Computed values

crystal & space group & case & measured & method & result \\
\hline
zincblende BeS & No. 216 & +0.75% isotropic strain within the (111) plane & - & DD-RSH-CAM & calculated smallest direct gap 7.352 eV \\
CuInSn$_{6}$ & No. 148 & -1.2% uniaxial deformation along [1$\bar{1}$00] & - & DFT-r2SCAN & volume 25.9 Å³ per atom \\
O$_{6}$PbSr$_{2}$Zr & No. 146 & - & - & CAM-B3LYP & calculated band gap 6.99 eV \\
ZrS3 & P21/m & - & a = 5.134, b = 3.636, c = 9.003 Å (powder XRD, on the paper's own axes), density = 3.66 g/cm³ (monoclinic, 298 K) & HSE06+D3 & lattice constant a 5.123 Å; lattice constant b 3.620 Å; lattice constant c 9.164 Å; density 3.688 g/cm³; mean distance to the nearest neighbour 2.321 Å; β of the conventional cell 96.80 ° \\